| Crystal | Space group | measured | Functional | Remark | Energy of formation [eV per atom] |
|---|---|---|---|---|---|
| YCo3B2 | P6/mmm | - | B3LYP | - | -0.29 |
| TmPt2 | Fd-3m | - | vdW-DF-cx | - | -1.12 |
| GdIn3 | Pm-3m | - | optB88-vdW | - | -0.45 |
| ZrSnS3 | Pnma | - | B3LYP | it relaxed far from the starting structure | -1.30 |
| Cr3C2 | Pnma | formation enthalpy -87.8 kJ/mol, or -0.182 eV/atom (orthorhombic, 298 K) | optB86b-vdW | - | -0.19 |
| C14 ZrAl2 | P63/mmc | formation enthalpy -168.9 kJ/mol (C14 Laves, MgZn2 type (hP12), 298 K, solution calorimetry in liquid Al) | r2SCANh | - | -0.64 |
| calciotantite (CaTa4O11) | - | - | RPBE | - | -2.78 |
| Cu2ZnSnS4 | I-4 | formation enthalpy -468 kJ/mol (at 298 K, by reaction calorimetry from simple sulphides) | RPBE | - | -0.41 |
| Ga4SnSe7 | Pc | - | r²SCAN | - | -0.68 |
| Fe2Mo3O8 | P6_3mc | - | GGA-PBEsol | - | -1.70 |
| K2O2 | Cmce | formation enthalpy -1.28 eV/atom (298.15 K) | optB88-vdW | - | -1.30 |
| KNb3O8 | Cmcm | - | revPBE | - | -2.51 |